Measurements on unstrained SnS2 (P-3m1) find a band gap of 2.17 eV.
Q: What does HSE06+D3 give for 2H-SnS₂ (+0.8% biaxial strain in the (10-10) plane)?
A: The calculated band gap Eg is 2.5 eV.

Q: What does DFT (PBEsol) give for CaZrBi2 in R-3m (-1.2% uniaxial strain along [1-100])?
A: The calculated band gap Eg is 0.0 eV.

Q: What does HISS give for Nb₂O₂IBr₃ in #1?
A: The calculated band gap Eg is 2.1 eV.

Q: What does HSE06 hybrid DFT give for TiRhNiAl in #216?
A: The calculated band gap Eg is 0.0 eV.

Q: What does HSE06 hybrid DFT give for BaAl₂SiSe₆ in #1 (+1.2% biaxial strain in the (010) plane)?
A: The calculated band gap Eg is 3.4 eV.

Q: What does HSE06 hybrid DFT give for Ca₂N₂S in #15 (remark: doubtful)?
A: The calculated band gap Eg is 0.2 eV.

Q: What does DD-r2SCANH+SOC give for Sc₂PbHfO₆ in #146?
A: The calculated band gap Eg is 4.7 eV.

Q: What does r2SCAN meta-GGA give for Sr2K2NiO2Se2 in I4/mmm?
A: The calculated band gap Eg is 0.0 eV.

Task: estimate the DFT-LDA result for Ba₂MgO₃ in #71.
Answer: calculated band gap Eg 1.9 eV

Task: estimate the DFT (PBEsol) result for ScZrAl4 in F-43m (on the lattice of ScZrGa4).
Answer: calculated band gap Eg 0.0 eV

Experiment gives MgZn2O3 (alloy, P63mc) a band gap of 3.99 eV (film, optical transmission).
Q: What does HSE06 hybrid DFT give for MgZn2O3 in Pmn21?
A: The calculated band gap Eg is 3.0 eV.

Task: estimate the DFT (PBEsol) result for TiSi₄TaC₆ in #156 (+2.4% biaxial strain in the (10-10) plane, other dimensions held).
Answer: calculated band gap Eg 0.0 eV